Cd2SeBr2 in I-4m2 by a calculation of effective masses (r2SCAN on HSE06+D3's structure, without spin-orbit coupling) → lowest hole effective mass in any crystal direction 0.87 m_0, highest hole effective mass in any crystal direction 1.85 m_0, separation ΔE between the top valence band and the next lower band at the hole band edge 0.00 eV, smallest splitting between the lowest and next conduction bands near the conduction band minimum 2.33 eV, smallest energy separation to the next band among states near the valence band maximum 0.00 eV
Ba1 Cu1 S3 Sm1 in Cmcm by DFT-HSE06 (remark: 4f levels left out) → computed direct band gap 2.32 eV
Ca1 F4 Zn1 in I4_1/a by vdW-DF3-opt2 → mean atomic volume 13 Å³ per atom; vs experiment: volume 13.00 Å³/atom (diffraction)
stannite-type Cu2ZnSiTe4 by DFT-HSE06 → computed direct band gap 1.16 eV, mass density 5.64 g/cc, energy relative to competing phases -7 meV atom⁻¹; vs experiment: band gap 1.47 eV (tetragonal), density 5.77 g/cm³ (stannite, 300 K, X-ray)
I2 Si1 Th2 in P-3m1 by rev-vdW-DF2 → mass density 7.24 g/cc, electronic density of states at the Fermi level N(EF) 0.40 per eV per atom
half-Heusler ScNiSb in F-43m by r2SCAN, of the electrons alone, at long wavelengths → index of refraction 4.080, birefringence Δn 0.000
O6 Sn2 W1 in P3 by r2SCAN+rVV10 → CBM effective mass 1.03 m_0
α-strontium monoaluminate by DFT-r2SCAN → net magnetic moment μ 0.0 μB/atom